With PBE+D3(BJ), we obtain for Mo2Se3Te (space group P3m1) (+1.6% biaxial strain in the (0001) plane) a lowest optical phonon at the zone centre (negative if imaginary) of 30.43 cm⁻¹.

With optB88-vdW, we obtain for alpha-molybdenum disilicide (space group I4/mmm) (remark: without LO-TO splitting) a highest zone-center phonon frequency of 413 cm-1. Experiment gives it a highest zone-centre phonon of 440 cm⁻¹ (Raman scattering).

Calculations on Hf1 Nb1 O4 (space group I4_1/a) with r2SCAN yield a calculated band gap of 0.00 eV.

Calculations on ordered Ge1.5Si1.5N4 (space group P-6) (+2% [0001] uniaxial strain, lateral dimensions fixed) with LDA yield a calculated smallest direct gap of 2.724 eV.

Calculations on ordered Ta0.6Nb0.4P (space group Cm) with PBEsol yield a volume of 15.5 Å³/atom.

Calculations on CuAu-ordered In0.5Ga0.5Sb with r2SCAN yield a volume of 32.0 Å³/atom.

With vdW-DF-cx, we obtain for As1 Au1 Ca1 (space group P6_3/mmc) (biaxially strained by +2% in the (10-10) plane) an energy relative to the unstrained cell of 5.886 meV/atom and a mean in-plane stress, positive in tension of 2.004 GPa.

Calculations on C (space group Fd-3m) (at 1.5 GPa) with r2SCAN+rVV10 yield a bulk modulus of 463 GPa. When C (diamond, Fd-3m) at ambient pressure is measured, the bulk modulus is 443 GPa.

With PBEsol, we obtain for As1 N1 Nb2 O1 (space group P2/m) (under 4 GPa pressure) a longest distance from N to its first shell of neighbours of 2.033 Å and a change in volume of -2.928 %.

Calculations on ordered Si0.5Ge0.125Sn0.375 (space group Cm) with r2SCAN yield a shortest distance from Si to its first shell of neighbours of 2.416 Å and a longest distance from Si to its first shell of neighbours of 2.598 Å.

With PBE, we obtain for a 2D sheet of GST124 (biaxial in-plane strain ε = +1.5%) an energy relative to the unstrained cell of 2.907 meV/atom and a mean in-plane stress, positive in tension of 1.515 N/m.

Calculations on Ag2 Ge2 Mn2 O7 (space group Ama2) with r2SCAN yield a largest spin moment on one atom of 4.470 μB.

With PBE, we obtain for Co3 Ge1 Pd1 Si3 (space group R3) (biaxially strained by +1% in the (0001) plane) a volume of 12.3 Å³/atom.

With PET-OMAD-S (machine-learned potential), we obtain for ordered Cd0.75Hg0.25S0.25Te0.75 (space group Pm) a formation energy of -0.33 eV/atom.

With PBEsol, we obtain for RbLuO2 (space group R-3m) a mean electron effective mass of 0.35 m_e.

With HSE06@PBE, we obtain for S3 Se1 Sn1 Zr1 (space group P3m1) a calculated smallest direct gap of 2.204 eV.

Calculations on C4 Ta3 Zr1 (space group C2/m) with PET-OMat-S (machine-learned potential) yield a formation energy of -0.73 eV/atom.

Calculations on a 2D sheet of Bi5 Sb1 Se9 with HSE06@PBE yield a calculated band gap of 1.26 eV.

With HSE06@PBE, we obtain for ordered Mg0.25Cd0.5Zn0.25Te (space group Cm) (-0.5% [001] uniaxial strain) a calculated band gap of 1.71 eV.

With PET-MAD-S 1.6 (machine-learned potential), we obtain for Mo1 S4 Sn1 (space group Cm) (remark: doubtful: it includes the strain energy of another functional's geometry) a formation energy of -0.41 eV/atom.

With PET-MAD-S 1.6+D3(BJ) (machine-learned potential), we obtain for Cd2ZnTe3 (space group Cm) (Cm order) a shear modulus (Hill average) of 16.00 GPa, a Young's modulus (Hill average) of 42.67 GPa, a highest zone-centre vibration of the computed cell of 176.4 cm⁻¹, an energy relative to the Imm2 order of 5.667 meV/atom, a Poisson's ratio (Hill average) of 0.333 and a longitudinal speed of sound in a polycrystal of 3.327 km/s.

Calculations on Hf2 N5 Nb2 Zr1 (space group Immm) (biaxially strained by +0.75% in the (001) plane) with PET-OMAD-S (machine-learned potential) yield a volume of 11.2 Å³/atom.

Calculations on Ge2 S5 Sb1 Sc1 (space group P3m1) with PBE (remark: doubtful: it includes the strain energy of another functional's geometry) yield a formation energy of -0.67 eV/atom.

With WC, we obtain for Ga5AlN6 (space group P3m1) a calculated band gap of 2.12 eV.